{"compound": "PbCd2O4", "space_group": "Pbam", "method": "r2SCAN+rVV10", "density [g/cm³]": 8.89, "energy above competing phases [meV/atom]": -17, "cohesive energy [eV/atom]": 3.69}
{"compound": "Rb2Na3TlO4", "space_group": "P21/m", "method": "DFT (r2SCAN)", "volume [Å³ per atom]": 18}
{"compound": "MnAlO(PO4)", "space_group": "C2/m", "method": "DFT (r2SCAN)", "density [g/cm³]": 3.34, "cohesive energy [eV/atom]": 5.67}
{"compound": "manganese(IV) oxide (MnO2)", "space_group": "P2/m", "method": "r2SCAN+U", "largest atomic moment [μB]": 2.71, "magnetisation [T]": 0.76, "lead of parallel spins over the best other order [meV per magnetic atom]": -12.5, "lab value": "MnO2 (P42/mnm): ordered moment 2.34 μB (for Mn)"}
{"compound": "BiFeF6", "space_group": "R-3", "method": "r2SCAN+U", "volume [Å³ per atom]": 15}
{"compound": "CeNi3Cd2", "space_group": "R3m", "method": "DFT (r2SCAN)", "volume [Å³ per atom]": 16}
{"compound": "K2HgRuCl6", "space_group": "Fm-3m", "method": "r2SCAN+rVV10", "volume [Å³ per atom]": 26}
{"compound": "Al3CrO6", "space_group": "R32", "method": "hybrid DFT (HSE06)", "band gap by HSE06 [eV]": 5.60}
{"compound": "CsBrCl", "space_group": "I4/mmm", "method": "hybrid DFT (HSE06)", "band gap by HSE06 [eV]": 3.39}
{"compound": "LiBaNbSe4", "space_group": "I222", "method": "r2SCANh", "theoretical band gap [eV]": 2.2}
{"compound": "beta-IrSn4", "method": "DFT (PBE)", "theoretical band gap [eV]": 0.0, "lab value": "band gap 0 eV (a metal, no gap)"}
{"compound": "Ca5Mn4O10", "space_group": "P-1", "method": "r2SCAN+U", "remark": "the magnetic order is undecided", "largest atomic moment [μB]": 4.10, "magnetisation [T]": 0.09, "lead of parallel spins over the best other order [meV per magnetic atom]": -2.4}
{"compound": "Co3SnO6", "space_group": "R3", "method": "r2SCAN+U", "volume [Å³ per atom]": 10}
{"compound": "LuPb3", "space_group": "Pmmn", "method": "DFT (r2SCAN)", "formation energy [eV per atom]": -0.2}
{"compound": "Li2ErBiTe4", "space_group": "R-3m", "method": "optB86b-vdW", "remark": "4f moments left out", "magnetic moment [μB per atom]": 0.0}
{"compound": "Ti2MnAl", "space_group": "Fm-3m", "method": "DFT (r2SCAN)", "density [g/cm³]": 5.07, "cohesive energy [eV/atom]": 4.30, "states at Fermi level [per eV per atom]": 0.17}
{"compound": "Ca3(CO2)(SO4)3", "space_group": "C222", "method": "DFT (r2SCAN)", "density [g/cm³]": 2.77, "energy above competing phases [meV/atom]": 24, "cohesive energy [eV/atom]": 5.20}
{"compound": "RbNiFeF6", "space_group": "Pmmm", "method": "r2SCAN linear response", "magnon bandwidth by linear response [meV]": 115, "Curie-Weiss temperature by linear response [K]": -362, "magnon speed by linear response [km/s]": 21.8}
{"compound": "Rb2NiCoCl6", "space_group": "P4/mmm", "method": "r2SCAN+U+rVV10", "density [g/cm³]": 3.61, "energy above competing phases [meV/atom]": 29}
{"compound": "BaZnSn2Se6", "space_group": "P1", "method": "r2SCAN+rVV10", "volume [Å³ per atom]": 29}
{"compound": "OsPTe", "space_group": "P21/c", "method": "DFT (PBE)", "volume [Å³ per atom]": 19}
{"compound": "(NH4)2S4", "space_group": "C2", "method": "a fit to the RPA's screening (on r2SCAN's bands)", "inverse range of the screening [Å⁻¹]": 1.20}
{"compound": "Rb2LiEuCl6", "space_group": "Fm-3m", "method": "DFT (PBEsol)", "energy to lift an f electron into the empty bands, in the Hubbard-I limit [eV]": 8.6}
{"compound": "Cs2NaAlAs2", "space_group": "Ibam", "method": "DFT (PBE)", "theoretical least direct gap [eV]": 1.27}
{"compound": "La(CN2)Cl", "space_group": "P21/m", "method": "DFT (PBE)", "density [g/cm³]": 4.36, "energy above competing phases [meV/atom]": -22, "cohesive energy [eV/atom]": 6.06}
{"compound": "LiYSe2", "space_group": "R-3m", "method": "DFT (PBE)", "magnetic moment [μB per atom]": 0.0}
{"compound": "titanium(IV) carbide (TiC)", "space_group": "P63/mmc", "system": "NSP calculation", "method": "DFT (r2SCAN)", "volume [Å³ per atom]": 10, "lab value": "TiC (Fm-3m): volume 10.13 Å³/atom (diffraction)"}
{"compound": "rock-salt cobaltous oxide", "system": "double counting: following, kelvin: 600", "method": "PBEsol+DMFT at 600 K", "magnetic ions' share of the states at the poorer edge of the gap by DMFT, taken as 0 if there is no gap or a wide band sets it [%]": 0.0, "mean lasting moment of the Co atoms by DMFT [μB]": 2.9}
{"compound": "K2BaMnS4", "space_group": "I-42m", "method": "DFT (PBE)", "largest atomic moment [μB]": 2.48, "magnetisation [T]": 0.00, "lead of parallel spins over the best other order [meV per magnetic atom]": -4}
{"compound": "Ag2HgCl6", "space_group": "I41/amd", "method": "r2SCAN+rVV10", "formation energy [eV per atom]": -0.5}
{"compound": "AlSbTe", "space_group": "Ima2", "method": "r2SCANh", "volume [Å³ per atom]": 43}
{"compound": "CsRhSnO4", "space_group": "Pmmn", "method": "r2SCAN+rVV10", "theoretical least direct gap [eV]": 1.94}